DFT results

1. Mg2Cd3S5 in R-3m: r2SCAN meta-GGA calculated smallest direct gap 1.922 eV
2. TiBaS₄ in C2/c, monoclinic: HSE06 hybrid DFT calculated smallest direct gap 2.362 eV
3. Tl4ZrTe4 in C2/m, (110) surface, 4.0 Å film: r2SCAN meta-GGA calculated smallest direct gap 0.763 eV
4. CdSnZnO3 in P21/m, (010) surface, 8.8 Å film: HSE06 hybrid DFT (remark: doubtful) calculated smallest direct gap 1.943 eV
5. Cu₂GeSSe₂ in Cmc2₁, orthorhombic, (100) facet, 5.8 Å thick film: HSEsol+SOC calculated smallest direct gap 2.039 eV
6. YSc2In2N5 in I4/mmm, (110) surface, 4.6 Å film: HSE06 hybrid DFT calculated smallest direct gap 1.047 eV
7. MoSeTe in P6₃mc, hexagonal, nanosheet, 1 ML: vdW-DF3-opt1 calculated smallest direct gap 1.331 eV
8. rock-salt LiI, (110) facet, 10.5 Å thick film: sX-LDA calculated smallest direct gap 4.019 eV; vs expt.: bulk LiI (Fm-3m): optical gap 5.94 eV (lowest exciton peak)
9. Mg3SSe2 in Immm, (100) surface, 5.7 Å film: HSEsol calculated smallest direct gap 1.168 eV
10. PbK₂SSe in P2₁/m, monoclinic, (010) facet, 4.3 Å thick film: HISS calculated smallest direct gap 3.172 eV
11. Rb₂TeAt₆ in I4/m, tetragonal, (101) facet, 6.7 Å thick film: HSEsol calculated smallest direct gap 2.104 eV
12. SnW₄S₁₀ in Cm, monoclinic: HSE06+D3(BJ) calculated smallest direct gap 0.258 eV
13. SnSrTeO₆ in P312, trigonal: SCAN+rVV10 calculated smallest direct gap 3.563 eV
14. SrLi₂Se₂ in P3̄m1, trigonal, (112̄0) facet, 8.6 Å thick film: r2SCAN meta-GGA calculated smallest direct gap 3.239 eV
15. CoCl₃ in P3̄1m, trigonal, nanosheet, 3 layers thick: DFT-LDA calculated smallest direct gap 0.896 eV
16. ordered In₀.₈Ga₀.₂As in I4̄, tetragonal, (100) facet, 9.5 Å thick film: r2SCAN meta-GGA calculated smallest direct gap 1.087 eV; vs expt.: In0.8Ga0.2As (alloy, zinc blende, F-43m): band gap 0.52 eV (film, 300 K, photoluminescence)